Calculations on AlBO3 (space group Pbcn) with r²SCAN0 yield a theoretical E_g (direct) of 9.46 eV, a density of 3.61 g/cm3 and a decomposition energy ΔE_d (compound minus competing phases) of 54 meV per atom.
With r²SCAN+U, we obtain for low-temperature 2H-BaMnO3 a maximum atomic magnetic moment μ_max of 2.54 Bohr magnetons, a volume magnetization μ_0M of 0.00 T and a ferromagnetic stabilization energy relative to the lowest competing magnetic order of -99 meV per magnetic atom. Measurements on it find an ordered moment of 1.31 μB (for Mn, at 1.7 K, by neutron diffraction, on a powder).
With r²SCAN, we obtain for Pa2O5 (space group R-3m) a theoretical electronic band gap of 3.3 eV.
With r²SCAN+U, we obtain for CoMnFeO4 (space group Imma) a maximum atomic magnetic moment μ_max of 3.96 Bohr magnetons, a volume magnetization μ_0M of 0.31 T and a ferromagnetic stabilization energy relative to the lowest competing magnetic order of -80.5 meV per magnetic atom.
Calculations on TiMn2N (space group P4/nmm) with r²SCAN+rVV10 yield a volume per atom of 12 Å^3/atom.
Calculations on NbCoGe (space group F-43m) with PBE0 yield a theoretical E_g (direct) of 2.67 eV and a density of 8.31 g/cm3.
Calculations on LiCu2F4 (space group C2/m) with r²SCAN yield an E_f of -2.0 eV per atom.
Calculations on K2ScCrF6 (space group Fm-3m) with r²SCAN+U yield a density of 3.02 g/cm3, a decomposition energy ΔE_d (compound minus competing phases) of 213 meV per atom and a density of states at the Fermi level of 0.06 per eV per atom.
With r²SCAN, we obtain for La3Ti2N5I2 (space group I4/mmm) a volume per atom of 20 Å^3/atom.
Calculations on Ca5Pd6Ge6 (space group Im-3m) with r²SCAN yield a volume per atom of 20 Å^3/atom. As measured, it has a volume of 19.88 Å³/atom (293 K, diffraction).
With r²SCAN+rVV10, we obtain for W4Si8N16Se3 (space group Pc) a net spin moment of 0.0 μ_B/atom.
With GGA-PBE, we obtain for SrAgP (space group P63/mmc) a volume per atom of 24 Å^3/atom. When it is measured, the volume is 23.09 Å³/atom (diffraction).
With GGA-PBE, we obtain for CsMg2Au2 (space group I4/mmm) a volume per atom of 31 Å^3/atom.
With GGA-PBE, we obtain for LiCoAlH5 (space group P4/nmm) a net spin moment of 0.0 μ_B/atom.
With r²SCAN, we obtain for ordered Ge0.5Si0.5C (space group I-42d) a net spin moment of 0.0 μ_B/atom.
Calculations on BeCO3 (space group R-3c) with HSE yield an E_f of -1.7 eV per atom. Experimentally, BeCO3 (phase not stated) has a formation enthalpy of -245 kcal/mol (298.15 K).